Simulation summary

## tungsten diphosphide in Immm, #71
HSEsol results
mean atomic volume: 14 Å³ per atom
experiment: WP2 (Cmc21): volume 14.64 Å³/atom (diffraction)

## SrAg2Ga in R-3m, #166, +1.6% uniaxial strain along [1-100]
DFT-HSE06 results
mean atomic volume: 25 Å³ per atom

## SrAuIn in P-1, #2
DFT-HSE06 results
mean atomic volume: 27 Å³ per atom

## LaAlB2O6 in R-3, #148
r2SCAN+D3(BJ)-ATM results
mean atomic volume: 10 Å³ per atom

## NaCaAs in F-43m
PET-OMat-S (machine-learned potential) results
mean atomic volume: 28 Å³ per atom

## beryllium sulfide in R-3m, #166
HSE06+D3 results
mean atomic volume: 16 Å³ per atom

## BaNiCu in P-6m2
r2SCAN+rVV10 results
mean atomic volume: 23 Å³ per atom

## YAgTe2 in P-42_1m, #113
DFT-r2SCAN results
mean atomic volume: 30 Å³ per atom

## W2IrCo in P4/mmm, #123
DFT-r2SCAN results
mean atomic volume: 14 Å³ per atom

## zinc germanate in I-42m, #121
DFT-r2SCAN results
mean atomic volume: 13 Å³ per atom
experiment: Zn2GeO4 (R-3): volume 13.41 Å³/atom (diffraction)

## Ca2PdNiZn in Imm2, -1.5% biaxial strain in the (001) plane
DFT-HSE06 results
mean atomic volume: 20 Å³ per atom

## WSSe in R3m, #160
SevenNet-0+D3(BJ) (machine-learned potential) results
mean atomic volume: 18 Å³ per atom

## La2MnCo3Ge4 in C222
DFT-r2SCAN results
mean atomic volume: 18 Å³ per atom

## HfW5Ga2 in P-4m2, #115
DFT (LDA) results
mean atomic volume: 15 Å³ per atom

## La4S2TeSeH4 in C2/m, #12
DFT-PBEsol results
mean atomic volume: 19 Å³ per atom

## arsenic triselenide in P-3m1, #164, +2.4% biaxial strain in the (0001) plane
optB86b-vdW results
mean atomic volume: 24 Å³ per atom
experiment: unstrained As2Se3 (P21/c): volume 25.62 Å³/atom (diffraction)

## HgB2C8N8 in P-3m1, #164, -3% biaxial strain in the (0001) plane
HSE06+D3 results
mean atomic volume: 16 Å³ per atom

## AlGa2PAs2 in I-4m2
DFT-r2SCAN results
mean atomic volume: 22 Å³ per atom

## Mg2HfTiAg8 in Immm, #71
DFT-PBEsol results
mean atomic volume: 17 Å³ per atom

## Zr4P2SeS3 in Pm, #6
r2SCAN+D3(BJ) results
mean atomic volume: 21 Å³ per atom

## LiVCoAl in F-43m, #216
DFT-HSE06 results
mean atomic volume: 12 Å³ per atom

## PdCu2 in I4/mmm, #139
optB88-vdW results
mean atomic volume: 13 Å³ per atom

## InGaAs2 in Cmmm, #65
DFT-r2SCAN results
mean atomic volume: 27 Å³ per atom

## Zn2Sn3O8 in C2/m, #12
HISS results
mean atomic volume: 12 Å³ per atom

## BaSrAu4Ag2Zn4 in C2/m, #12, at 3 GPa
DFT-PBEsol results
mean atomic volume: 20 Å³ per atom

## Ba2ZnAu in P3m1, #156
WC results
mean atomic volume: 36 Å³ per atom

## Mg3CdAs8 in C222, #21
DFT-PBEsol results
mean atomic volume: 24 Å³ per atom

## rock-salt InSe in Fm-3m, +2% uniaxial strain along [001]
DFT-HSE06 results
mean atomic volume: 25 Å³ per atom

## Nb2PtAu in P4/mmm, #123
rSCAN results
mean atomic volume: 17 Å³ per atom

## Hf2ZrS6 in Cm, #8, +1% uniaxial strain along [100]
DFT-HSE06 results
mean atomic volume: 23 Å³ per atom

## KInP2S6 in Imm2, #44
DFT-PBEsol results
mean atomic volume: 24 Å³ per atom

## ZrTiSe4 in P2/m, #10, -3% biaxial strain in the (100) plane
rVV10 results
mean atomic volume: 23 Å³ per atom
experiment: unstrained ZrTiSe4 (P2/m): volume 23.13 Å³/atom (diffraction)